DFT results

Crystal	Symmetry	Functional	V/N [Å3/atom]	measured
iron oxyhydroxide (FeO₂H)	P2/c	r²SCAN+rVV10	9	FeO2H (Cmc21): volume 9.31 Å³/atom (diffraction)